Computed values

We ran DFT (LDA) on trigonal WSTe in P-3m1 (-2.25% (0001) biaxial strain) and found that its cell volume per atom is 19.7 A^3/atom.

We ran PET-OMAD-S (machine-learned potential) on rhombohedral SnSiC2 in R3m and found that its cell volume per atom is 13.1 A^3/atom.

We ran rVV10 on tetragonal InYAl2N4 in P-42m and found that its cell volume per atom is 13.8 A^3/atom.

We ran DFT (PBEsol) on orthorhombic Al4PAs3 in Pmm2 (+3% (001) biaxial strain) and found that its cell volume per atom is 22.9 A^3/atom.

We ran DFT (PBEsol) on orthorhombic Pt3Zn3Sn2 in Pmm2 (+2% axial strain in the [100] direction) and found that its cell volume per atom is 16.4 A^3/atom.

We ran SevenNet-l3i5 (machine-learned potential) on trigonal SnSi4C5 in P3m1 (+3% axial strain in the [1-100] direction) and found that its cell volume per atom is 11.8 A^3/atom.

In the lab, SrZrO3 (Pnma) shows a volume of 13.79 Å³/atom (diffraction). When tetragonal perovskite strontium zirconate is calculated with DFT (PBEsol), the cell volume per atom is 14.0 A^3/atom.

Experimentally, unstrained Na3PaF8 (I4/mmm) has a volume of 13.79 Å³/atom (diffraction). When Na3PaF8 in I4/mmm (-1.2% uniaxial strain along [001]) is calculated with r2SCAN+rVV10, the cell volume per atom is 12.9 A^3/atom.

We ran DFT (PBE) on monoclinic ZrTiGe2Si2 in P2 (-1% (001) biaxial strain) and found that its cell volume per atom is 16.1 A^3/atom.

We ran rigid-ion Morse (force field) on monoclinic Ge3SiO8 in C2/m and found that its cell volume per atom is 9.1 A^3/atom.

We ran DFT (PBE) on Ga6PNAs3Sb in Cm (-0.5% biaxial strain in the (010) plane) and found that its cell volume per atom is 21.7 A^3/atom.

We ran DFT (r2SCAN) on cubic MoC in Fm-3m and found that its cell volume per atom is 10.4 A^3/atom.

We ran PET-OMat-S+D3(BJ) (machine-learned potential) on Li4RuIrO6 in C2 (+1.6% biaxial strain in the (010) plane) and found that its cell volume per atom is 9.0 A^3/atom.

When monoclinic Ir7Ni in C2/m (-1.2% (100) biaxial strain) is calculated with DFT (PBEsol), the cell volume per atom is 13.5 A^3/atom.

When rhombohedral MgZnSSe in R3m is calculated with DFT (PBEsol), the cell volume per atom is 18.0 A^3/atom.

We ran rev-vdW-DF2 on trigonal VSnTiSe6 in P3m1 and found that its cell volume per atom is 22.6 A^3/atom.